Calculated properties

At the isotropic Eliashberg theory in r2SCAN level, Be3Cu in P63/mmc shows a r2SCAN superconducting transition temperature from isotropic Eliashberg theory of 1.1 K. According to DFT-r2SCAN, Pt2HgZn in Pmmm has an atomic volume of 16 Å^3/atom. According to DFT-r2SCAN, CaHN in R3m has an electron band mass of 0.49 m_0. According to DFT-HSE06, ClInS4Sb2 in P21/m has a calculated Eg (direct) of 1.82 eV. Experimentally, ClInS4Sb2 (C2/m) has a band gap of 1.8 eV (UV-vis diffuse reflectance). According to DFT-r2SCAN, BaCaH4 in Pmc21 has a formation enthalpy of -0.6 eV per atom. At the HSE06+D3 level, Ge2K2O7Pb2 in P-3 shows a net magnetic moment μ of 0.0 Bohr magnetons per atom. According to r2SCAN+rVV10, CaTe3Y2 in P-3m1 has a minimum plasma frequency over polarization directions of 1.37 eV, a flat-surface solar absorptance of 55 %, a −Re(ε)/Im(ε) at a wavelength of 633 nm of 0.31, a reflectance R at λ = 633 nm of 26 %, a daylight transmittance at a film thickness of 200 nm of 6 % and a difference in %R between polarizations (λ = 633 nm) of 41 points. At the DFT-r2SCAN level, NbICl4 in C2/c shows an ion-clamped dielectric constant of 4.86. According to DFT-r2SCAN, Ba5In3PbTl2 in P-6m2 has an energy relative to competing phases of 34 meV/atom and a Fermi-level density of states of 0.33 per eV per atom. At the DFT-HSE06 level, B4BeLiN5 in Pbcm shows a calculated Eg (direct) of 5.20 eV. At the r2SCAN+rVV10 level, Li2PtTe in F-43m shows an atomic volume of 16 Å^3/atom. According to DFT-HSE06, F6FeLi3 in R-3 has an atomic volume of 10 Å^3/atom. According to DFT-r2SCAN, B2HLiO4 in P1 has a formation enthalpy of -2.3 eV per atom. According to r2SCAN+rVV10, from the optical spectrum, MgPt2ZnSn2 in P-4m2 has a plasma frequency ωp of the free electrons of 7.29 eV. At the PBEsol, Reuss's bound at 300 K level, Mg2Ni3Si in R-3m shows a BR (300 K, PBEsol) of 131.8 GPa. According to DFT-r2SCAN, PdAg2H2 in P-3m1 has an energy relative to competing phases of 72 meV/atom and a Fermi-level density of states of 0.16 per eV per atom. According to DFT-HSE06, GeMg5Sb2 in R-3m has a calculated Eg (direct) of 1.65 eV. At the DFT-HSE06 level, Cl12SrTa2 in I-42d shows a calculated electronic band gap of 4.0 eV. At the r2SCAN+rVV10 level, Ba2BrFH2 in P3m1 shows a density of 4.81 g cm⁻³ and a cohesive energy of 3.98 eV per atom. According to DFT-HSE06, Ag2RbS4V in Ama2 has a calculated Eg (direct) of 2.00 eV. According to DFT-r2SCAN, alpha-Cl2Mg in R-3m has an electron band mass of 0.39 m_0. At the DFT-r2SCAN level, H4LiTa in I41/amd shows a density of 7.18 g cm⁻³, a cohesive energy of 3.42 eV per atom and a Fermi-level density of states of 0.142 per eV per atom. At the PBEsol with the coupling to phonons level, Cd4Ir in Im-3m shows a linear specific heat coefficient of 8.88 mJ/(mol K²). According to r2SCAN, of the electrons alone, at long wavelengths, Ca10O25V6 in P-6 has an index of refraction of 1.834 and an optical birefringence of 0.015.